Computed values

compound  space group  system  method  remark  result  lab value
ScBiO3  Cc, monoclinic  -  MACE-MPA-0 (machine-learned potential)  -  formation energy -2.52 eV/atom  -
ZnHfO3  Cm, monoclinic  -  SevenNet-l3i5 (machine-learned potential)  without LO-TO splitting  highest zone-center phonon frequency 734 cm-1  -
CrTi2HfN4  Pmmm  -  DFT (PBE)  -  net magnetic moment 0.22 μB/atom  -
PbBaZr2O6  P4/mmm  -  hybrid DFT (HSE06)  -  theoretical smallest direct gap 4.822 eV  -
CdZn4Se5  I-4m2  -  DFT (r2SCAN)  doubtful: it includes the strain energy of another functional's geometry  formation energy -0.81 eV/atom  -
PtTe2 (platinum ditelluride)  Pa-3, cubic  -  PET-OMat-S (machine-learned potential)  -  longitudinal speed of sound in a polycrystal 3.332 km/s; transverse speed of sound in a polycrystal 1.361 km/s; elastic Debye temperature 157.1 K  -
NiGe (nickel monogermanide)  F-43m, cubic  -  DFT (PBE)  -  volume 18.9 Å³/atom  NiGe (Pnma): volume 13.40 Å³/atom (diffraction)
VSnSe4  -  freestanding sheet  DFT-LDA  -  density of states within about 0.2 eV of the Fermi level 0.405 states/eV per atom  -
AlB5P6  Amm2, orthorhombic  at 1 GPa  PBE+D3(BJ)  -  longest distance from B to its first shell of neighbours 1.937 Å; change in volume -3.217 %  -
SrMg2As2  P-3m1, trigonal  -  DFT (PBEsol)  -  volume 24.6 Å³/atom  -
Si2CGe  P3m1  -3.6% uniaxial strain along [0001], other dimensions held  PET-OMat-S (machine-learned potential)  -  lowest optical phonon at the zone centre (negative if imaginary) 119.7 cm⁻¹  -
GeSi3C3Sn  Cm, monoclinic  +2% uniaxial deformation along [100]  DFT (PBEsol)  -  longest distance from Si to its first shell of neighbours 2.014 Å; mean transverse strain -0.416 %  -
PdTa2Te5  -  freestanding sheet  DFT (PBEsol)  doubtful  work function 4.60 eV  -
SnSi3O8  C2  -  hybrid DFT (HSE06)  -  theoretical band gap 5.41 eV  -
Ta2S5  P2/m, monoclinic  -  DFT (PBE)  -  density of states within about 0.2 eV of the Fermi level 0.530 states/eV per atom; energy relative to the C2/m structure 60.34 meV/atom  -
Au2Ga2S3Se  P3m1, trigonal  in the In2Ga2S3Se lattice  PBE+D3(BJ)  -  mean distance to the nearest neighbour 2.410 Å; mean distance from the Au site to its 4 nearest neighbours 2.441 Å  -
fluorite-type barium difluoride  -  -2% (110) biaxial strain  MACE-MPA-0 (machine-learned potential)  without LO-TO splitting  highest zone-center phonon frequency 254 cm-1  unstrained BaF2 (fluorite, Fm-3m): highest zone-centre phonon 240.9 cm⁻¹ (single crystal, 300 K, Raman spectroscopy)
Sn3HfTi2O9  P4mm  -  SevenNet-0 (machine-learned potential)  -  formation energy -2.40 eV/atom  -
FeO (iron monoxide)  Fm-3m, cubic  -  revPBE  -  net magnetic moment 2.00 μB/atom  -
wurtzite aluminium antimonide  -  -  PBE0  -  theoretical band gap 2.25 eV  AlSb (sphalerite, F-43m): band gap 1.6 eV (298 K)
Ga3AlO6  R32, rhombohedral  R32-ordered, unlike-pair fraction 38%  MACE-MPA-0 (machine-learned potential)  -  formation energy -2.28 eV/atom  -
Zn3Ge3P4I4  Imm2  -  vdW-DF  -  density of states within about 0.4 eV of the Fermi level 0.311 states/eV per atom  -
rutile GeO2  P42/mnm  at 4 GPa  WC  -  volume 9.5 Å³/atom  GeO2 (P42/mnm) at ambient pressure: volume 9.23 Å³/atom (diffraction)
ScGaN2  P-4m2, tetragonal  under uniaxial strain of +4.5% in the [100] direction, other dimensions fixed  DFT-LDA  -  hole mass (harmonic mean over directions) 1.287 m_e; energy relative to the unstrained cell 21.02 meV/atom; uniaxial stress, positive in tension 11.42 GPa  -
FeNbS4  Pm, monoclinic  -  rev-vdW-DF2  -  mean distance from the S site to its 3 nearest neighbours 2.368 Å  -
AlIn2Ga3N6  Cm, monoclinic  -  GLLB-SC  -  hole mass (harmonic mean over directions) 0.459 m_e  -
Li3In2Bi2  C2/m, monoclinic  -  DFT (PBEsol)  -  theoretical band gap 0.00 eV  -
FeN  I4/mmm  -  DFT (PBEsol)  -  volume 8.1 Å³/atom  FeN (F-43m): volume 9.99 Å³/atom (diffraction)
NaLiNb2O6  R3, rhombohedral  strained +4.5% in shear between [0001] and [11-20]  DFT (PBE)  doubtful  mean electron effective mass 2.37 m_e  -
HfTaN2  P-6m2  at 2 GPa  DFT (PBEsol)  -  density of states within about 0.2 eV of the Fermi level 0.318 states/eV per atom; mean Fermi velocity 5.006 10⁵ m/s  -
SnSrTi2O6  Fm-3m, cubic  -  MACE-MPA-0 (machine-learned potential)  -  bulk modulus 183 GPa  -
Ta3As5  Pmmm, orthorhombic  -  revTPSS  -  density of states within about 0.2 eV of the Fermi level 0.541 states/eV per atom  -